DFT results

Calculations on Pd20Mn3P6 in Fm-3m with r2SCAN meta-GGA yield a V/N of 14.9 Å³/atom.
As measured, OsC4O4Cl2 (C2/c) has a volume of 17.95 Å³/atom (diffraction). With r2SCAN+rVV10, we obtain for OsC4O4Cl2 in C2/c a V/N of 17.2 Å³/atom.
Calculations on Zn2AgCu4 in Immm with r2SCAN meta-GGA yield a V/N of 13.2 Å³/atom.
With r2SCAN meta-GGA, we obtain for CuNi4Ca in P-6m2 a V/N of 13.6 Å³/atom.
With r2SCAN meta-GGA, we obtain for Al2Pd3La in P6/mmm a V/N of 18.3 Å³/atom.
Calculations on FeB-type CuLa with r2SCAN meta-GGA yield a V/N of 24.6 Å³/atom.
Calculations on Ti3Pd2In3 in P-62m with r2SCAN meta-GGA yield a V/N of 18.1 Å³/atom.
Calculations on Al2Ru2Sc in P4/mbm with r2SCAN meta-GGA yield a V/N of 15.1 Å³/atom.
Calculations on Rb4MnF6 in R-3c with r2SCAN+U yield a V/N of 19.4 Å³/atom.
Calculations on BaMgIn2Ge in Imm2 with r2SCAN meta-GGA yield a V/N of 27.6 Å³/atom.
With r2SCAN+rVV10, we obtain for CsRbAsH in Cm a V/N of 30.8 Å³/atom.
Calculations on PuRbO3Cl in P2_1/m with r2SCAN+U yield a V/N of 21.0 Å³/atom.